Calculated properties

| Crystal | Space group | Functional | Isotropic modulus of rigidity [GPa] | E (polycrystalline average) [GPa] | Aggregate Poisson's ratio | C11 [GPa] | C12 [GPa] | C13 [GPa] | experiment |
|---|---|---|---|---|---|---|---|---|---|
| bcc iron | - | DFT-PBEsol | 107 | 277 | 0.297 | 329 | 177 | 177 | shear modulus 81.6 GPa (293 K, soft), Young's modulus 205 GPa (polycrystal, mean of compiled measurements), Poisson's ratio 0.29 (α, 298 K), C11 230 GPa (α, single crystal, 298 K), C12 141 GPa (α, bcc, single crystal, 298 K) |
| brucite magnesium hydroxide | P3̄m1 | r2SCAN0 | 42.9 | 102 | 0.191 | 179 | 50.5 | 13.2 | shear modulus 35.8 GPa (Brillouin elastic constants), C11 156.7 GPa (brucite, trigonal, single crystal, 300 K, Brillouin scattering), C12 44.4 GPa (brucite (CdI2-type, trigonal), single crystal, 300 K, Brillouin spectroscopy), C13 12 GPa (brucite, trigonal, single crystal, 300 K, Brillouin scattering) |
| rock-salt AgCl | Fm-3m | rev-vdW-DF2 | 7.99 | 22.8 | 0.424 | 70.4 | 39.7 | 39.7 | shear modulus 7.94 GPa (rock salt, 295 K, Hill average of single-crystal elastic constants, ultrasonic pulse), Young's modulus 20 GPa, Poisson's ratio 0.41 (cerargyrite), C11 60.1 GPa (single crystal, 293 K, ultrasonic), C12 36.2 GPa (single crystal, 293 K, ultrasonic) |
| cubic perovskite potassium manganese fluoride | - | r2SCAN0 | 33.8 | 87.9 | 0.302 | 138 | 42.0 | 42.0 | shear modulus 32.5 GPa (VRH average of elastic constants of Aleksandrov et al.), Poisson's ratio 0.294 (cubic perovskite, 298 K, Hill average of single-crystal elastic constants, ultrasonic pulse), C11 115.3 GPa (perovskite, 293 K, sound velocity), C12 40.5 GPa (cubic, single crystal, Brillouin scattering) |